Computed values

HfO2: the (−111) surface of monoclinic HfO2 with 1 N, 1 O and 2 H added, structure 15a28f was studied in our DFT code (PBEsol), where its energy from the start equals 0.22 eV. The (10-10) surface of ThNi2Al3 in P6/mmm was studied in DFT-r2SCAN, where its adsorption energy of whole CH4 in r2SCAN equals -0.14 eV and its energy of CH4's fragments side by side in r2SCAN equals -0.43 eV. TlBi₂CuSe₄ in No. 160 was studied in DFT-HSE06, where its calculated band gap equals 0.67 eV. ZrCu₂Si₂ in No. 139 was studied in DFT-r2SCAN, where its net magnetic moment equals 0.00 μB/atom. 0.95 µm of GaInP2, doped to 3e16 cm⁻³ was studied in VASP (mBJ), where its breakdown voltage equals 53.4 V, its electrons' ionisation threshold equals 3.15 eV and its field at which holes ionise 10⁴ times per cm equals 0.579 MV/cm. LaNiGe in No. 187 was studied in DFT-r2SCAN, where its net magnetic moment equals 0.00 μB/atom. Within r2SCAN+rVV10, CsZn₂AlS₄ in No. 46 (no spin) is found to have a volume of 27.8 Å³/atom. NaInTe2O8 in P2/c was studied in DFT-r2SCAN, where its calculated least direct gap equals 1.47 eV. GaAs doped to 10^18.94 cm⁻³ with zinc and grown at 600 °C with the anion chemical potential a fraction 0.55 of the way from the anion-poor to the anion-rich limit was studied in our DFT code (r2SCAN), where its log10 of the holes per cm³ equals 18.94, its acceptor level equals 0.0222 eV and its supersaturation equals -0.570 eV. Within DFT-r2SCAN, Tc₂Al₂GeSi in No. 99 is found to have a density of 7.07 g/cm³, an energy above competing phases of 11 meV/atom and a cohesive energy of 5.27 eV/atom. Measurements on FeAsO4 (P21/c) find a volume of 12.36 Å³/atom (diffraction). iron(III) arsenate in No. 2 was studied in r2SCAN+U, where its volume equals 13.7 Å³/atom. In₂Ti₅N₄ in No. 166 was studied in DFT-r2SCAN, where its net magnetic moment equals 0.00 μB/atom. Within DFT-r2SCAN, AlO(OH) in Pmn21 is found to have an electronic permittivity of 3.01, a lowest optical vibration at Γ of 286 cm⁻¹ and a highest vibration at Γ, with the longitudinal shift of 2918 cm⁻¹. YBiO₂Cl₂ in No. 99 was studied in DFT-HSE06, where its calculated least direct gap equals 4.05 eV. Within r2SCAN+rVV10, brannerite-type CdV2O6 in C2/m is found to have a calculated band gap of 2.50 eV. KSiHS in No. 62 was studied in r2SCAN+rVV10, where its net magnetic moment equals 0.00 μB/atom.